First-principles data

compound  space group  case  theory  remark  result  measured
Cs4Li4PoTe3  I4mm  -  r2SCAN meta-GGA  -  me* 0.37 m_e  -
CdSbTeTl  R3m  -  r2SCAN meta-GGA  -  density 6.433 g/cm^3; average nearest-neighbour interatomic distance 2.846 angstrom; unit-cell parameter a 4.694 angstrom; lattice parameter c 22.98 angstrom; average nearest-neighbor distance at the 4-coordinate Tl site 2.886 angstrom  -
Mg4Cu3AgSb4 (magnesium copper silver antimonide)  P-43m  -  HSE06 hybrid DFT  -  DOS within ~0.4 eV of EF 0.086 states/eV per atom  -
Ag3AuSe2 (silver gold selenide)  R-3m  -  HSEsol  -  computed band gap 2.35 eV  Ag3AuSe2 (I4132): band gap = 0.9 eV (powder, diffuse reflectance)
3R graphite (C)  -  applied [1-100]–[11-20] shear of +3.38%  rVV10  -  ΔE vs. the undeformed cell 13.70 meV atom⁻¹; shearing stress 14.55 GPa  -
SrPtAs (strontium platinum arsenide)  P-6m2  -  r2SCAN meta-GGA  -  formation energy -1.17 eV atom⁻¹  -
C3GeSi4  P-43m  -1.6% biaxial strain parallel to (001)  r2SCAN meta-GGA  -  density 3.704 g/cm^3; average nearest-neighbour interatomic distance 1.979 angstrom; minimum first-shell distance around C 1.949 angstrom; longest C–X distance (X = first-shell neighbor) 1.956 angstrom; lattice strain Δd/d0 of the (001) planes 1.087 %  -
YAu4Ag2 intermetallic  I4/mmm  -  r2SCAN+SOC  -  cell volume per atom 19.2 Å³ per atom  -
GeNNaO  Pmmn  -  r2SCAN meta-GGA  -  formation energy -0.93 eV atom⁻¹  -
MoRu2Ni intermetallic  P-6m2  under 4.5 GPa pressure  DFT (PBEsol)  -  cell volume per atom 13.0 Å³ per atom  -
NbZrTi2N4 (niobium zirconium titanium nitride)  Pmm2  -  DFT (PBEsol)  -  DOS within ~0.2 eV of EF 0.442 states/eV per atom; VRH shear modulus G 150.5 GPa; Young's modulus E in the Hill approximation 385.4 GPa; VRH Poisson's ratio 0.281; speed of sound (longitudinal, polycrystalline) 8.507 km/s; shear sound speed (polycrystalline) 4.697 km/s  -
InP (indium phosphide)  -  applied [001]–[110] shear of +1.8%  HSE06 hybrid DFT  without LO-TO splitting  maximum zone-center phonon frequency (no LO-TO splitting) 302 cm^-1  unstrained InP (zinc blende (B3), F-43m): highest zone-centre phonon = 306.9 cm⁻¹ (confocal micro-Raman)
Hg3ZnSe3Te  Pm  -  r2SCAN meta-GGA  -  cell volume per atom 29.2 Å³ per atom  -
CdCl2H2O2Sr  P3m1  -  TPSS  -  cell volume per atom 17.1 Å³ per atom  -
ZnCd2O3  Cmc21  -  r2SCAN meta-GGA  -  formation energy -1.33 eV atom⁻¹  -
Li4HgN2 (lithium mercury nitride)  R-3m  -  TM  -  me* 0.51 m_e  -